Simulation summary

pyrite-type PtAs₂, on the r2SCAN structure by r2SCAN0 => calculated band gap 1.2 eV [expt.: band gap 0.8 eV (thermal gap)]
triclinic CuWO₄ in P1̄ by optB88-vdW (remark: in its own antiferromagnetic order) => total magnetic moment per atom 0.0 μ_B/atom
BaV2O5(SeO3) in Pnma by DFT-r2SCAN => energy of cohesion 5.36 eV atom⁻¹
KInS₂ in C2/c by r2SCAN+D3 => V/N 28 Å³/atom [expt.: volume 27.91 Å³/atom (diffraction)]
chalcopyrite AgGaSe₂, on the r2SCAN structure by LAK => calculated direct band gap 1.25 eV [expt.: band gap 1.74 eV (chalcopyrite, direct)]
monoclinic Ga₂S₃ in Cc by vdW-DF-cx => ΔEf -0.7 eV atom⁻¹ [expt.: formation enthalpy -516 kJ/mol, or -1.07 eV/atom (298 K, thermochemical tables)]
Ba₃NiSb₂O₉ in P6₃mc by DFT-PBEsol => Ni spin moment 1.43 Bohr magnetons
MgFe₂O₄ in Imma by r2SCAN+rVV10 => a-axis lattice constant 5.876 angstrom, b-axis lattice constant 5.910 angstrom, unit-cell parameter c 8.308 angstrom
Th₂Se₅ in Pbcn by revPBE => V/N 25 Å³/atom [expt.: volume 24.07 Å³/atom (diffraction)]
CuCrO2 in R-3m by r2SCAN0 => elastic stiffness constant C33 520 GPa, elastic stiffness constant C44 27.6 GPa, elastic stiffness constant C66 94.0 GPa [expt.: C33 470 GPa (experimental value quoted from Aktas et al.)]
Cr5B3 in I4/mcm by DFT-PBEsol => a-axis lattice constant 5.385 angstrom, unit-cell parameter c 9.847 angstrom [expt.: a = 5.46 Å (Cr5B3 type)]
α-Sb₂Te₃ by DFT-HSE06 => a-axis lattice constant 4.270 angstrom, unit-cell parameter c 32.392 angstrom [expt.: a = 4.25, c = 30.48 Å (hexagonal)]
Pb₅S₂I₆ in C2/m by DFT-PBEsol => V/N 35 Å³/atom [expt.: volume 35.26 Å³/atom (diffraction)]
Cs₃Bi₂Br₉ in P3̄m1 by DFT-HSE06 => a-axis lattice constant 8.150 angstrom, unit-cell parameter c 10.031 angstrom [expt.: a = 7.969, c = 9.858 Å (trigonal (I), 300 K, powder XRD)]
Ba₂YInTe₅ in Cmc2₁ by revPBE+D3 => V/N 35 Å³/atom [expt.: volume 35.49 Å³/atom (153 K, diffraction)]
D03-ordered Fe₃Al by B3LYP => Fe spin moment 2.95 Bohr magnetons [expt.: ordered moment 1.46 μB (for Fe, Fe II site, average)]